Task: estimate the GFN1-xTB (tight binding) result for GeSi2N4 [Pm] (+2.4% biaxial strain in the (100) plane, other dimensions held).
Answer: conduction-band effective mass 0.83 m_e

Q: What does PBE give for Cd1 Mg3 O6 Zn2 [P3m1, no. 156] (+0.5% uniaxial strain along [11-20])?
A: The calculated bandgap is 0.6 eV.

Q: What does LDA give for Al1 Ga1 O3 [Pmn21, no. 31] (+0.5% biaxial strain in the (001) plane) (remark: doubtful)?
A: The directionally averaged hole effective mass (harmonic mean) is 2.431 m_e.

Q: What does rev-vdW-DF2 give for WMo3Te8 [Pmm2] (+0.8% biaxial strain in the (010) plane)?
A: The volume per atom is 26 Å³/atom.

Q: What does MACE-MPA-0 (machine-learned potential) give for Hg2SeTe [P3m1]?
A: The volume per atom is 34 Å³/atom.

Task: estimate the PBE result for Mg2 Pd1 Pt1 [Fm-3m, no. 225] (+1% uniaxial strain along [111]).
Answer: N(E) within ~0.2 eV of E_F 0.371 states/eV per atom, mean Fermi velocity ⟨v_F⟩ 7.634 10⁵ m/s, E(ε) − E(0) 0.864 meV/atom and uniaxial stress σ (positive in tension) 1.667 GPa

Q: What does PET-OMat-S (machine-learned potential) give for Ca1 Mg2 Sb2 [P-3m1, no. 164]?
A: The elastic stiffness constant C44 is 25.55 GPa, the Poisson's ratio ν_H in the Hill approximation is 0.246, the v_L (polycrystal) is 4.372 km/s, the shear sound speed (polycrystalline) is 2.538 km/s and the elastic Debye temperature θ_D is 273.3 K.
Experimentally, Ca1 Mg2 Sb2 (P-3m1) has a longitudinal speed of sound of 4.33 km/s (polycrystal) and a transverse speed of sound of 2.716 km/s (polycrystal).

Q: What does MACE-MPA-0 (machine-learned potential) give for tiemannite (HgSe) (+3% biaxial strain in the (001) plane)?
A: The volume per atom is 31 Å³/atom.
Experiment gives unstrained HgSe (F-43m) a volume of 28.07 Å³/atom (diffraction).

Q: What does GFN1-xTB (tight binding) give for diamond-cubic Ge [Fd-3m] (at 2.5 GPa)?
A: The enthalpy difference with respect to the R-3 structure is -121.8 meV/atom.

Task: estimate the r2SCAN+D3(BJ) result for ordered InTe0.5Se0.5 [P63mc, no. 186] (remark: without LO-TO splitting).
Answer: highest optical phonon frequency at Γ 215 cm^-1

Task: estimate the LDA (VWN) result for As1 Cl2 Hf1 K1 [P-6m2, no. 187] (remark: doubtful).
Answer: conduction-band effective mass 1.51 m_e

Task: estimate the PBEsol result for Nb1 O6 Rb2 Ta1 [Fm-3m, no. 225].
Answer: Hill-averaged shear modulus G_H 127.6 GPa, isotropic Young's modulus in the Voigt–Reuss–Hill (VRH) scheme 313.9 GPa, elastic stiffness constant C11 412.0 GPa, elastic stiffness constant C12 84.85 GPa and elastic stiffness constant C44 108.0 GPa

Task: estimate the MACE-MPA-0 (machine-learned potential) result for KTlI2 [P4/mmm].
Answer: Hill-averaged shear modulus G_H 6.60 GPa, isotropic Young's modulus in the Voigt–Reuss–Hill (VRH) scheme 17.11 GPa, elastic stiffness constant C11 30.12 GPa, elastic stiffness constant C12 6.14 GPa, elastic stiffness constant C13 6.26 GPa and elastic stiffness constant C33 28.85 GPa

Q: What does PET-OMAD-S+D3(BJ) (machine-learned potential) give for Mo1 S2 Te2 W1 [P-6m2, no. 187] (remark: without LO-TO splitting)?
A: The highest optical phonon frequency at Γ is 426 cm^-1.

Q: What does PBEsol give for orthorhombic SnF2?
A: The minimum optical phonon frequency ω_min at the Γ point (imaginary modes negative) is 35.65 cm^-1, the average high-frequency dielectric constant is 3.657 and the mean long-wavelength refractive index is 1.912.

Q: What does MACE-MPA-0 (machine-learned potential) give for PbCdTe2 [C2/m] (-1.5% biaxial strain in the (001) plane)?
A: The volume per atom is 31 Å³/atom.

Q: What does PBEsol give for SiO2 [P6222] (remark: doubtful)?
A: The directionally averaged hole effective mass (harmonic mean) is 2.769 m_e.

Task: estimate the TPSS result for Si4GeCSn2 [Cm] (+1.5% biaxial strain in the (001) plane, other dimensions held).
Answer: N(E) within ~0.2 eV of E_F 0.117 states/eV per atom, E(ε) − E(0) 5.380 meV/atom and avg. in-plane stress (+ = tension) 2.639 GPa

Q: What does r²SCAN give for CoAg [P63/mmc] (on the lattice of CoPd)?
A: The calculated bandgap is 0.0 eV.

Task: estimate the PBE result for Bi1 Ni1 Y1 [F-43m, no. 216] (on the lattice of YPtBi) (remark: doubtful: the smearing may have much effect on the result).
Answer: minimum optical phonon frequency ω_min at the Γ point (imaginary modes negative) 108.0 cm^-1

Q: What does MACE-MPA-0 (machine-learned potential) give for NaLiNbO2 [P3m1]?
A: The formation energy from the elements is -1.7 eV atom⁻¹.

Task: estimate the r²SCAN result for Ca2 O6 Ti1 Zr1 [P4/mmm, no. 123].
Answer: formation energy from the elements -3.4 eV atom⁻¹

Q: What does PBE give for MgEr4Ni [F-43m]?
A: The formation energy from the elements is -0.2 eV atom⁻¹.

Q: What does Stillinger-Weber (force field) give for CdHgTe2 [P3m1]?
A: The volume per atom is 34 Å³/atom.